Computed values

CsRbPdHgI6 (I-4m2); GGA-PBE (remark: doubtful: the cell and its end members may not have kept one structure); energy of mixing from Cs2PdHgI6 and Rb2PdHgI6 in the I4/mmm structure 0.282 meV/atom
In2TeSe (R3m), sheet, 1 layer; r2SCAN+D3(BJ); mean electron mass 0.19 electron masses
AgAl5 (C2/m, monoclinic); GGA-PBE; density of states within about 0.2 eV of the Fermi level 0.348 states/eV per atom
antiferrodistortive SrTiO3, (100) slab, 8.2-Å-thick slab; GGA-PBE; ionization potential 6.13 eV [observed: SrTiO3 (cubic perovskite, Pm-3m): ionisation energy 7.5 eV ((001) face, photoelectron spectroscopy)]
LaRu2P2 (I4/mmm), (101) surface, 7.6 Å film; GGA-PBE; density of states within about 0.2 eV of the Fermi level 0.813 states/eV per atom
BiClF2 (P4/mmm); r²SCAN; volume 27.6 Å³ per atom
Mg2SnO4 (Pbam, orthorhombic); rigid-ion Morse (force field); volume 11.2 Å³ per atom
cubic KBH4 (F-43m, cubic), (110) slab, 4.7-Å-thick slab; HSE06+D3(BJ); electron affinity 1.09 eV
CoAs (Pnma, orthorhombic), (010) slab, 3.5-Å-thick slab; r2SCAN+rVV10; density of states within about 0.4 eV of the Fermi level 0.655 states/eV per atom; spin polarisation near the Fermi level -16.45 %; largest spin moment on one atom 0.302 μB
antifluorite Rb2Se (Fm-3m, cubic), (111) slab, 9.2-Å-thick slab; HSE06@PBE; theoretical smallest direct gap 2.740 eV
GaAlNP (Pmn2_1, orthorhombic); SCAN (remark: doubtful: it includes the strain energy of another functional's geometry); energy of formation -0.53 eV per atom
MgSiO3 (C2/m, monoclinic), (100) slab, 20.7-Å-thick slab; rigid-ion Morse (force field); surface energy 1.23 J/m²